First-principles data

formula, space group, system, method, remark, maximum zone-center phonon frequency (no LO-TO splitting) [1/cm], experiment
Sr₃Fe₂O₄Br₂, I4/mmm, -, PET-OMat-S (machine-learned potential), without LO-TO splitting, 486, -
Pd4In3, R-3, -, PBEsol, without LO-TO splitting, 192, -
CO2, Pa-3, at 4 GPa, r²SCAN+D3(BJ), without LO-TO splitting, 2415, "CO2 (alpha-CO2 (cubic), Pa-3): highest zone-centre phonon = 2344 cm⁻¹ (film, 65 K, infrared transmission spectroscopy)"
intermetallic CoInPd₄, Pm, -, MACE-MPA-0 (machine-learned potential), without LO-TO splitting, 207, -
LiTiCoSn, F-43m, -, optPBE-vdW, without LO-TO splitting, 437, -
ordered Hf₀.₇₅Zr₀.₂₅O₂, Amm2, -, r2SCAN, without LO-TO splitting, 693, -
intermetallic Co₅PdPt₂, R3m, -, SevenNet-l3i5 (machine-learned potential), without LO-TO splitting, 274, -
Hf₇AlN₂ (hafnium aluminum nitride), Fm3̄m, -, PBEsol, without LO-TO splitting, 536, -
WMoCo, Imm2, -, PBEsol, without LO-TO splitting, 198, -
C₂₆H₁₇F₂NO₄, P1̄, at 6 GPa, rVV10, without LO-TO splitting, 3257, -
orthorhombic CaTiO3, Pnma, -, PBEsol, without LO-TO splitting, 792, -
Sr2AuP, R3m, -, PET-OMat-S (machine-learned potential), without LO-TO splitting, 207, -